Calculated properties

crystal, space group, case, theory, remark, result, measured
CoGaGe, "Pnma, no. 62", biaxially strained by -1.5% in the (001) plane, r2SCAN, -, volume per atom 14.1 Å^3/atom, -
Nb2CoAl4, "Cm, no. 8", "spin-polarized, FM", PBEsol, -, D(E) averaged from about 0.4 eV below to about 0.4 eV above E_F 0.601 states/eV per atom; spin polarization ratio near the Fermi energy -4.01 %; maximum atom-resolved spin moment 0.413 Bohr magnetons, -
Ir2AgCu3Al2, "R3m, no. 160", biaxially strained by -1% in the (0001) plane, r2SCAN, -, volume per atom 13.2 Å^3/atom, -
K2Li2HfS4, C2/m, -, DD-RSH-CAM, -, calculated band-gap energy 3.21 eV, -
ordered Hg0.75Mg0.25S, "Amm2, no. 38", +1.2% [001]/[010] shear strain, BEEF-vdW, -, E_strained − E_unstrained 0.265 meV atom⁻¹; shearing stress (τ) 0.266 GPa, -
ZnZrPd2, "P63/mmc, no. 194", cell parameters taken from MgZrPd2, r2SCAN, -, elastic constant C33 206.5 GPa; elastic constant C44 26.48 GPa; polycrystalline Poisson's ratio ν (Hill average) 0.359; longitudinal wave speed c_L in a polycrystal 4.399 km s⁻¹; isotropic aggregate V_S 2.061 km s⁻¹; elastic Debye temperature θ_D 264.3 K, -
ordered Ga0.625Al0.375Te0.125Se0.875, "P3m1, no. 156", -, HSE06+D3, -, lattice parameter a 3.793 Å; unit-cell edge length c 33.30 Å; ρ 4.442 g/cm3; mean distance to the closest neighbouring atom 2.468 Å; distance from selenium to the closest atom in its first coordination shell 2.454 Å; maximum distance from Se to its first-shell neighbors 2.468 Å, -
WMg6, "Fm-3m, no. 225", -, revTPSS, -, D(E) averaged from about 0.2 eV below to about 0.2 eV above E_F 1.108 states/eV per atom, -
CsYbO2, R-3m, -, r2SCAN, 4f levels left out, calculated band-gap energy 2.94 eV, -
Y3Cu3SeS5, P31m, -, r2SCAN, -, electron band mass 0.80 m₀, -
Sc5In3, Cmmm, -, r2SCAN, doubtful: it relaxed to a cell whose proportions differ from the given one's by over 8%, lowest zone-centre optic mode frequency (negative when imaginary) 34.73 cm^-1, -
orthorhombic-I ZrO2, "Pbca, no. 61", -, r2SCAN, -, volume per atom 11.3 Å^3/atom, ZrO2 (P21/c): volume = 11.70 Å³/atom (diffraction)
Nb2VSnSe8, "P3m1, no. 156", -, PBEsol+DMFT, -, largest screened d-shell local moment in the paramagnetic phase 1.153 Bohr magnetons; maximum short-time (τ = 0) d-shell moment 2.100 Bohr magnetons; quasiparticle mass enhancement 1/Z 1.671, -
thortveitite-type Sc2Si2O7, -, under 2.5 GPa pressure, r2SCAN, -, electron band mass 1.93 m₀, -
BaRuF6, "R-3m, no. 166", -, r2SCAN, -, ΔE_f -2.92 eV/atom, -
Ti4FeCo3, P4/mmm, -, SevenNet-0 (machine-learned potential), without LO-TO splitting, highest optical phonon frequency at Γ 256 cm^-1, -
Fe2Au6Li, "C2/m, no. 12", cell parameters taken from Fe2Au6Cu, PBEsol, -, D(E) averaged from about 0.2 eV below to about 0.2 eV above E_F 0.828 states/eV per atom; spin polarization ratio near the Fermi energy -67.39 %; maximum atom-resolved spin moment 3.063 Bohr magnetons, -
ZrTaNb, "P3m1, no. 156", biaxially strained by -3.6% in the (0001) plane, HSE06, -, calculated band-gap energy 0.00 eV, -
Co4PdFe, Pmm2, -, LDA, -, calculated band-gap energy 0.00 eV, -
Ba2MgCd4Al3, "P-4m2, no. 115", -, r2SCAN, -, ΔE_f -0.25 eV/atom, -
Mg5BeNiO8, Immm, -, HSE06, -, "calculated direct gap E_g,dir 3.557 eV", -
L10 PtMn, -, +2.25% uniaxial strain parallel to [100], HSE06, "doubtful: the run may have ended in a false, metastable or unconverged electronic or spin state", D(E) averaged from about 0.4 eV below to about 0.4 eV above E_F 0.227 states/eV per atom; maximum atom-resolved spin moment 4.420 Bohr magnetons, "unstrained PtMn (P4/mmm): ordered moment = 4.3 μB (for Mn, atomically ordered)"
Y2Cu2Te, P-6m2, -, r2SCAN, -, ΔE_f -0.80 eV/atom, -
TiNi3, "P21/m, no. 11", -, PBEsol, -, volume per atom 11.3 Å^3/atom, TiNi3 (P63/mmc): volume = 11.67 Å³/atom (diffraction)